Calculated properties

* Sr4V3O10 (Immm): r2SCAN+U largest spin magnetic moment in an atom-centered sphere 1.01 Bohr magnetons
* CaCrO3 (Pnma): r2SCAN+U largest spin magnetic moment in an atom-centered sphere 1.63 Bohr magnetons, avg. spin splitting (VBM − 1 eV to VBM) 0.014 eV, average spin splitting within 1 eV above the conduction band minimum 0.012 eV [measured: ordered moment 1.2 μB (perovskite, for Cr, quoted experimental value)]